{"compound": "Sr2H4SeS3", "space_group": "Cm", "method": "PET-MAD-S 1.6+D3(BJ) (machine-learned potential)", "arithmetic mean of the Voigt and Reuss shear moduli [GPa]": 8.09, "VRH-averaged elastic modulus E [GPa]": 21.04, "highest Γ-point phonon frequency of the simulation cell [1/cm]": 2737, "ΔE_mix vs. P-3m1 SrH2S2 and P-3m1 SrH2Se2 [meV per atom]": 1.374, "Poisson's ratio (Voigt–Reuss–Hill average)": 0.300}
{"compound": "tantalum diboride (TaB2)", "space_group": "Pmmn", "method": "PET-OMAD-S (machine-learned potential)", "arithmetic mean of the Voigt and Reuss shear moduli [GPa]": 147.6, "VRH-averaged elastic modulus E [GPa]": 367.4, "Poisson's ratio (Voigt–Reuss–Hill average)": 0.245, "polycrystalline longitudinal sound velocity [km/s]": 6.309, "transverse wave speed cT in a polycrystalline solid [km/s]": 3.668, "Debye temperature from elastic wave velocities [K]": 558.3, "observed": "TaB2 (P6/mmm): shear modulus 228 GPa (powder), Young's modulus 551 GPa, Debye temperature 452 K (calorimetric, low-temperature heat capacity)"}
{"compound": "PbSiGe6", "space_group": "I-4", "method": "SevenNet-l3i5 (machine-learned potential)", "arithmetic mean of the Voigt and Reuss shear moduli [GPa]": 22.84, "VRH-averaged elastic modulus E [GPa]": 60.44, "highest Γ-point phonon frequency of the simulation cell [1/cm]": 321.9, "ΔE_mix vs. I-42d PbGe3 and I-42d SiGe3 [meV per atom]": 13.10, "Poisson's ratio (Voigt–Reuss–Hill average)": 0.323, "polycrystalline longitudinal sound velocity [km/s]": 3.978}
{"compound": "Ga2In4P3As3", "space_group": "Pmm2", "method": "PET-MAD-S 1.6 (machine-learned potential)", "arithmetic mean of the Voigt and Reuss shear moduli [GPa]": 33.01, "VRH-averaged elastic modulus E [GPa]": 84.30, "Poisson's ratio (Voigt–Reuss–Hill average)": 0.277, "theoretical Vickers hardness (Hv, empirical model) [GPa]": 4.985, "polycrystalline longitudinal sound velocity [km/s]": 4.602, "transverse wave speed cT in a polycrystalline solid [km/s]": 2.557}
{"compound": "potassium hexafluorotantalate (KTaF6)", "space_group": "Fm-3m", "method": "PBEsol", "arithmetic mean of the Voigt and Reuss shear moduli [GPa]": 5.43, "VRH-averaged elastic modulus E [GPa]": 14.52, "ΔE relative to R-3 [meV per atom]": -0.01, "Poisson's ratio (Voigt–Reuss–Hill average)": 0.338}
{"compound": "Ir3CoSb4Te4", "space_group": "R3", "method": "SevenNet-0 (machine-learned potential)", "arithmetic mean of the Voigt and Reuss shear moduli [GPa]": 33.24, "VRH-averaged elastic modulus E [GPa]": 90.92, "highest Γ-point phonon frequency of the simulation cell [1/cm]": 162.4, "ΔE_mix vs. P213 IrSbTe and P213 CoSbTe [meV per atom]": -4.845, "Poisson's ratio (Voigt–Reuss–Hill average)": 0.367, "polycrystalline longitudinal sound velocity [km/s]": 3.962}
{"compound": "AuAg2Ta3", "space_group": "C2/m", "method": "PET-OMat-S (machine-learned potential)", "arithmetic mean of the Voigt and Reuss shear moduli [GPa]": 55.21, "VRH-averaged elastic modulus E [GPa]": 149.1, "highest Γ-point phonon frequency of the simulation cell [1/cm]": 165.1, "ΔE_mix vs. P4/mmm TaAu and P4/mmm TaAg [meV per atom]": -10.07, "Poisson's ratio (Voigt–Reuss–Hill average)": 0.351, "polycrystalline longitudinal sound velocity [km/s]": 3.996}
{"compound": "TaLaCa2O6", "space_group": "R-3", "method": "SevenNet-0 (machine-learned potential)", "arithmetic mean of the Voigt and Reuss shear moduli [GPa]": 53.15, "VRH-averaged elastic modulus E [GPa]": 138.4, "c11 [GPa]": 214.3, "c12 [GPa]": 101.4, "c13 [GPa]": 65.73, "c33 [GPa]": 170.8}
{"compound": "Hg2SiTe4", "space_group": "I-42m", "method": "PET-MAD-S 1.6 (machine-learned potential)", "arithmetic mean of the Voigt and Reuss shear moduli [GPa]": 11.62, "VRH-averaged elastic modulus E [GPa]": 30.16, "c11 [GPa]": 35.32, "c12 [GPa]": 14.68, "c13 [GPa]": 22.75, "c33 [GPa]": 34.36}
{"compound": "MgCd2Se3", "space_group": "P-3m1", "method": "r²SCAN", "arithmetic mean of the Voigt and Reuss shear moduli [GPa]": 36.49, "VRH-averaged elastic modulus E [GPa]": 93.02, "c11 [GPa]": 117.9, "c12 [GPa]": 43.34, "c13 [GPa]": 44.94}
{"compound": "MoSn2S2Se4", "space_group": "P-3m1", "method": "rVV10", "arithmetic mean of the Voigt and Reuss shear moduli [GPa]": 17.90, "VRH-averaged elastic modulus E [GPa]": 46.37, "c11 [GPa]": 103.1, "c12 [GPa]": 32.82, "c13 [GPa]": 19.10, "c33 [GPa]": 37.80}
{"compound": "Al3Co4Si", "space_group": "Im-3m", "method": "HSE06", "remark": "doubtful", "arithmetic mean of the Voigt and Reuss shear moduli [GPa]": 115.7, "VRH-averaged elastic modulus E [GPa]": 285.5, "highest Γ-point phonon frequency of the simulation cell [1/cm]": 400.5, "ΔE_mix vs. Pm-3m CoSi and Pm-3m CoAl [meV per atom]": -67.53, "Poisson's ratio (Voigt–Reuss–Hill average)": 0.234, "polycrystalline longitudinal sound velocity [km/s]": 7.189}